{"formula": "SrCaCoMoO6", "sg": "P4/n", "xc": "r2SCAN meta-GGA", "density of states within about 0.4 eV of the Fermi level [states/eV per atom]": 0.180, "largest spin moment on one atom [μB]": 2.676, "energy relative to the I-4 order [meV/atom]": 1.080}
{"formula": "hafnium ruthenium nitride Hf2Ru3N5", "sg": "I4/mmm", "xc": "DFT-LDA", "density of states within about 0.2 eV of the Fermi level [states/eV per atom]": 0.673, "spin polarisation near the Fermi level [%]": 2.56}
{"formula": "intermetallic Au4In", "sg": "I4/m", "xc": "PET-OMAD-S (machine-learned potential)", "elastic constant C44 [GPa]": 21.96, "Poisson's ratio (Hill average)": 0.435, "longitudinal speed of sound in a polycrystal [km/s]": 3.035, "transverse speed of sound in a polycrystal [km/s]": 1.027, "elastic Debye temperature [K]": 133.4}
{"formula": "Pb2Se3", "sg": "R-3m", "case": "on the lattice of Sn2Se3", "xc": "r2SCAN+rVV10", "density of states within about 0.2 eV of the Fermi level [states/eV per atom]": 0.473}
{"formula": "AgCuCoSn", "sg": "Pmmm", "case": "+4.5% shear strain between [010] and [100]", "xc": "optB88-vdW", "remark": "without LO-TO splitting", "highest zone-center phonon [cm-1]": 223}
{"formula": "lithium bismuth oxide LiBiO2", "sg": "P2_1/m", "xc": "HSE06+D3(BJ)", "electron effective mass [m_e]": 0.66}
{"formula": "ordered Ga0.625Al0.375P", "sg": "R3m", "xc": "r2SCAN meta-GGA", "volume [Å³/atom]": 20.3}
{"formula": "potassium sodium niobium selenide KNaNb2Se6", "sg": "Pmm2", "xc": "GGA-PBEsol", "density [g/cm³]": 4.636, "mean distance to the nearest neighbour [Å]": 2.580, "lattice constant a [Å]": 4.819, "lattice constant b [Å]": 7.229, "lattice constant c [Å]": 7.421, "mean distance from the Se site to its 2 nearest neighbours [Å]": 2.598}
{"formula": "intermetallic Ti4RuRh", "sg": "P4/mmm", "xc": "DFT-LDA", "remark": "doubtful: it includes the strain energy of another functional's geometry", "formation energy [eV/atom]": -0.57}
{"formula": "CoPtAgAl3", "sg": "I4/mmm", "xc": "HSE06 hybrid DFT", "magnetic moment [μB/atom]": 0.24}
{"formula": "intermetallic Ti4RuCo4Ni", "sg": "P4/mmm", "case": "-0.75% biaxial strain in the (001) plane", "xc": "r2SCAN meta-GGA", "calculated band gap [eV]": 0.00}
{"formula": "Fr4CdP2", "sg": "R-3m", "xc": "HSE06 hybrid DFT", "formation energy [eV/atom]": -0.29}
{"formula": "GeSnO3", "sg": "Pm-3m", "xc": "r2SCAN meta-GGA", "formation energy [eV/atom]": -1.10}
{"formula": "intermetallic Nb6AlAu", "sg": "Pm-3", "xc": "r2SCAN meta-GGA", "density [g/cm³]": 9.224, "mean distance to the nearest neighbour [Å]": 2.671, "lattice constant a [Å]": 5.201, "mean distance from the Au site to its 12 nearest neighbours [Å]": 2.909}
{"formula": "KAg3HfTe4", "sg": "P-43m", "xc": "HSE06 hybrid DFT", "formation energy [eV/atom]": -0.66}
{"formula": "La2Au2Cu", "sg": "C2/m", "xc": "r2SCAN meta-GGA", "lattice constant a [Å]": 11.17, "lattice constant b [Å]": 4.284, "lattice constant c [Å]": 11.62, "density [g/cm³]": 9.876, "mean distance to the nearest neighbour [Å]": 2.812, "β of the conventional cell [°]": 117.1}
{"formula": "LaAg2GeSb", "sg": "P4/nmm", "xc": "HSE06 hybrid DFT", "calculated band gap [eV]": 0.00}
{"formula": "hafnium zirconium niobium oxide Hf2ZrNbO8", "sg": "C2/m", "xc": "GGA-PBEsol", "formation energy [eV/atom]": -3.30}
{"formula": "TaNbAsO7F", "sg": "Amm2", "case": "on the lattice of TaNbSbO7F", "xc": "GGA-PBEsol", "density of states within about 0.4 eV of the Fermi level [states/eV per atom]": 0.214}
{"formula": "Zr4AlIn", "sg": "Cm", "xc": "HSE06 hybrid DFT", "density of states within about 0.4 eV of the Fermi level [states/eV per atom]": 0.733}
{"formula": "yttrium tungsten nitride YWN3", "sg": "C2/m", "xc": "GGA-PBEsol", "formation energy [eV/atom]": -1.07}
{"formula": "W", "sg": "Pm-3n", "xc": "GGA-PBEsol", "volume [Å³/atom]": 15.9, "experiment": "volume 16.42 Å³/atom (diffraction)"}
{"formula": "As3Cl14Br", "sg": "I4/m", "xc": "r2SCAN meta-GGA", "formation energy [eV/atom]": -0.57}
{"formula": "Ag3TiF7", "sg": "R3m", "xc": "HSE06 hybrid DFT", "onset of strong absorption (10 per μm) [eV]": 4.111, "reflectance at 589 nm [%]": 8.216, "refractive index at 589 nm": 1.804, "extinction coefficient at 589 nm": 0.000, "refractive index at 193 nm": 1.720, "extinction coefficient at 193 nm": 0.475}
{"formula": "diboron trioxide-I", "case": "+1.5% uniaxial strain along [0001]", "xc": "GGA-PBEsol", "electron effective mass [m_e]": 1.60}
{"formula": "HfTi3Si2C6", "sg": "P3m1", "case": "+0.8% uniaxial strain along [11-20]", "xc": "HSE06 hybrid DFT", "calculated smallest direct gap [eV]": 1.465}
{"formula": "C18H8N4O2", "sg": "C2/m", "case": "at 1 GPa", "xc": "r2SCAN+D3(BJ)", "hole mass (harmonic mean over directions) [m_e]": 1.806}
{"formula": "indium gallium oxide InGaO3", "sg": "Cmc2_1", "xc": "rev-vdW-DF2", "volume [Å³/atom]": 12.7, "experiment": "InGaO3 (P63/mmc): volume 11.42 Å³/atom (diffraction)"}
{"formula": "MnFe4Al3", "sg": "P4/mmm", "case": "-1% uniaxial strain along [001]", "xc": "DFT-LDA", "remark": "doubtful", "magnetic moment [μB/atom]": 0.09}
{"formula": "potassium thallium iodide KTlI2", "sg": "R-3m", "xc": "GGA-PBEsol", "hole mass (harmonic mean over directions) [m_e]": 1.038}
{"formula": "intermetallic TiMn4Mo5", "sg": "P4/mmm", "xc": "r2SCAN meta-GGA", "remark": "doubtful", "density of states within about 0.2 eV of the Fermi level [states/eV per atom]": 0.986, "spin polarisation near the Fermi level [%]": 40.54, "shear modulus (Hill average) [GPa]": 47.65, "Young's modulus (Hill average) [GPa]": 129.5, "elastic constant C11 [GPa]": 210.5, "elastic constant C12 [GPa]": 132.4}
{"formula": "Be2Sn2P3As", "sg": "C2", "xc": "GGA-PBEsol", "remark": "without LO-TO splitting", "highest zone-center phonon [cm-1]": 587}